{"compound": "BaAlSiF", "space_group": "No. 129", "method": "PET-MAD-S 1.6 (machine-learned potential)", "cell volume per atom [Å3/atom]": 21.8}
{"compound": "VTa3", "space_group": "No. 123", "system": "constrained to the VW3 lattice", "method": "vdW-DF3-opt2", "DOS within ~0.2 eV of EF [states/eV per atom]": 1.395, "average band velocity magnitude at EF [10⁵ m/s]": 4.798}
{"compound": "Ba2SrWO6", "space_group": "C2/m", "method": "DFT-r2SCAN", "cell volume per atom [Å3/atom]": 15.8}
{"compound": "CaSn2", "space_group": "P-3m1", "system": "+4.5% uniaxial strain along [11-20]", "method": "LAK", "cell volume per atom [Å3/atom]": 32.4}
{"compound": "ScPt2Zn3", "space_group": "P6/mmm", "system": "+1% biaxial strain in the (0001) plane", "method": "DFT-PBEsol", "remark": "without LO-TO splitting", "highest phonon wavenumber at q = 0 (without LO–TO splitting) [1/cm]": 286}
{"compound": "L13 Pt3Cu", "method": "DFT (LDA)", "remark": "doubtful: it includes the strain energy of another functional's geometry", "enthalpy of formation [eV per atom]": -0.09}
{"compound": "Sr2RuGa", "space_group": "No. 160", "system": "under 1.5 GPa", "method": "HSEsol", "remark": "without LO-TO splitting", "highest phonon wavenumber at q = 0 (without LO–TO splitting) [1/cm]": 263}
{"compound": "V2MoO8", "space_group": "No. 35", "system": "under uniaxial strain of -2% in the [001] direction", "method": "DFT-r2SCAN", "strain energy [meV per atom]": 0.753, "uniaxial stress (+ tensile, − compressive) [GPa]": -0.996}
{"compound": "Pb2SnSTe2", "space_group": "No. 156", "system": "ε_biax = +1.6% in the (0001) plane", "method": "DFT-HSE06", "calculated smallest direct gap [eV]": 0.787, "strain energy [meV per atom]": 3.300, "mean in-plane stress (negative in compression) [GPa]": 1.088}
{"compound": "Zr2GeN", "space_group": "No. 194", "method": "PET-OMat-S (machine-learned potential)", "cell volume per atom [Å3/atom]": 16.0}
{"compound": "PbSnSSe", "space_group": "No. 160", "system": "under 2 GPa", "method": "optB86b-vdW", "cell volume per atom [Å3/atom]": 25.8}
{"compound": "germanium(IV) oxide", "space_group": "No. 141", "method": "DFT-r2SCAN", "frequency of the lowest Γ-point optical mode (negative values denote imaginary frequencies) [1/cm]": 203.7, "relative permittivity εr (electronic contribution, averaged over directions)": 3.711, "directionally averaged long-wavelength refractive index": 1.927, "birefringence Δn (ne − no)": 0.021, "lab value": "GeO2 (P42/mnm): electronic permittivity 4.1 (in the basal plane); GeO2 (amorphous): refractive index 1.607 (at 589 nm); GeO2 (hexagonal, P3121): size of the birefringence 0.04"}
{"compound": "Ca2OsO6", "space_group": "No. 147", "method": "sX-LDA", "calculated electronic band gap [eV]": 1.30}
{"compound": "CoPdP", "space_group": "No. 129", "method": "WC", "DOS within ~0.2 eV of EF [states/eV per atom]": 0.256}
{"compound": "Y2TeH4", "space_group": "No. 166", "method": "DFT-HSE06", "cell volume per atom [Å3/atom]": 13.7}
{"compound": "HfRuIr6", "space_group": "No. 123", "method": "OFR2", "DOS within ~0.2 eV of EF [states/eV per atom]": 0.806}
{"compound": "RbInO2", "space_group": "No. 160", "method": "DFT-HSE06", "enthalpy of formation [eV per atom]": -1.52}
{"compound": "Sr2Mg2Zn2Si3Ge", "space_group": "C2", "method": "rev-vdW-DF2", "DOS within ~0.2 eV of EF [states/eV per atom]": 0.255}
{"compound": "InGaSbP", "space_group": "P4/nmm", "system": "on the lattice of InGaSbAs", "method": "DFT-PBEsol", "frequency of the lowest Γ-point optical mode (negative values denote imaginary frequencies) [1/cm]": 28.16}
{"compound": "CaCl4", "space_group": "No. 2", "method": "DFT-r2SCAN", "enthalpy of formation [eV per atom]": -1.64}
{"compound": "tetragonal LiYO2", "space_group": "No. 141", "method": "HSEsol+SOC", "electron band mass [m_0]": 0.48}
{"compound": "platinum", "space_group": "No. 225", "system": "ε_biax = +2.25% in the (111) plane", "method": "DFT-HSE06", "calculated electronic band gap [eV]": 0.00, "lab value": "unstrained Pt (Fm-3m): band gap 0 eV (a metal, no gap)"}
{"compound": "disodium disulfide", "space_group": "No. 2", "method": "DFT-PBEsol", "remark": "without LO-TO splitting", "highest phonon wavenumber at q = 0 (without LO–TO splitting) [1/cm]": 446, "lab value": "NaS (P63/mmc): highest zone-centre phonon 450 cm⁻¹ (powder, Raman)"}
{"compound": "dilanthanum trisulfide", "space_group": "No. 167", "method": "DFT-HSE06", "calculated electronic band gap [eV]": 3.63, "lab value": "La2S3 (phase not stated): band gap 2.8 eV"}
{"compound": "Zr2Nb2CN3", "space_group": "No. 65", "method": "MACE-MPA-0 (machine-learned potential)", "VRH shear modulus G [GPa]": 103.7, "E_Hill [GPa]": 275.6, "Voigt-Reuss-Hill Poisson ratio ν_VRH": 0.330, "polycrystalline longitudinal sound velocity [km/s]": 7.411, "transverse acoustic velocity vT in polycrystalline form [km/s]": 3.736, "Debye temperature from elastic constants [K]": 547.7}
{"compound": "Sn2PbGeSe2Te2", "space_group": "No. 6", "system": "ε_biax = +0.8% in the (001) plane", "method": "DFT-HSE06", "calculated electronic band gap [eV]": 0.68}
{"compound": "Co2RhNi3Zn6", "space_group": "No. 71", "method": "DFT (LDA)", "DOS within ~0.4 eV of EF [states/eV per atom]": 0.760}
{"compound": "InPS2Se2", "space_group": "No. 5", "method": "DFT-r2SCAN", "direction-averaged hole mass mh (harmonic mean) [m_0]": 0.751}
{"compound": "cadmium orthosilicate", "space_group": "No. 139", "method": "RPA@r²SCAN", "enthalpy of formation [eV per atom]": -1.84}
{"compound": "CuGaGe", "space_group": "F-43m", "method": "OFR2", "cell volume per atom [Å3/atom]": 16.0}
{"compound": "Sc2PtCuAl4", "space_group": "No. 38", "method": "DFT (LDA)", "calculated electronic band gap [eV]": 0.00}
{"compound": "BeZnTe2", "space_group": "No. 8", "method": "DFT-r2SCAN", "average distance d_avg from Te to the 4 nearest atoms [Å]": 2.551}